{"compound": "LaYCo2Ge2Si4", "space_group": "Amm2", "method": "SevenNet-l3i5 (machine-learned potential)", "enthalpy of formation [eV/atom]": -0.65}
{"compound": "Ag3AuTeSe", "space_group": "Cm", "method": "rVV10", "enthalpy of formation [eV/atom]": -0.01}
{"compound": "TaTiGe2Si2", "space_group": "C2/m, No. 12", "method": "r2SCAN+SOC", "enthalpy of formation [eV/atom]": -0.24}
{"compound": "Sr2CuGe", "space_group": "Amm2, No. 38", "method": "rSCAN", "remark": "doubtful: it includes the strain energy of another functional's geometry", "enthalpy of formation [eV/atom]": -0.37}
{"compound": "Ti2Mo2Cu", "space_group": "I4/mmm, No. 139", "method": "PET-OMat-S (machine-learned potential)", "enthalpy of formation [eV/atom]": -0.13}
{"compound": "SrTaN2", "space_group": "R-3m, No. 166", "method": "PBEsol", "enthalpy of formation [eV/atom]": -1.18}
{"compound": "BaYAgSe3", "space_group": "Cmcm, No. 63", "method": "r2SCAN+D3(BJ)", "enthalpy of formation [eV/atom]": -1.83}
{"compound": "CdSnZn2Te4", "space_group": "I-4", "method": "PBEsol", "enthalpy of formation [eV/atom]": -0.24}
{"compound": "CsCl-type TiAl", "method": "BEEF-vdW", "enthalpy of formation [eV/atom]": -0.28, "experiment": "TiAl (P4/mmm): formation enthalpy -70.2 kJ/mol"}
{"compound": "Sc2ZrGaC", "space_group": "P4/mmm", "method": "HSE06", "enthalpy of formation [eV/atom]": -0.78}
{"compound": "LuNbO4", "space_group": "P21/c, No. 14", "method": "r2SCAN+D3(BJ)-ATM", "enthalpy of formation [eV/atom]": -3.36}
{"compound": "Ba3GeO5", "space_group": "P-43m", "method": "PBEsol", "enthalpy of formation [eV/atom]": -2.56}
{"compound": "Mg2Zn3STe4", "space_group": "R3m, No. 160", "method": "r2SCAN+rVV10", "enthalpy of formation [eV/atom]": -0.74}
{"compound": "TiRu4Al3", "space_group": "P4/mmm, No. 123", "method": "r2SCAN", "enthalpy of formation [eV/atom]": -0.80}
{"compound": "V2MoO8", "space_group": "Cmm2, No. 35", "method": "PBEsol", "enthalpy of formation [eV/atom]": -2.17}
{"compound": "BaCdH2O2At2", "space_group": "Cm", "method": "PBEsol", "enthalpy of formation [eV/atom]": -1.38}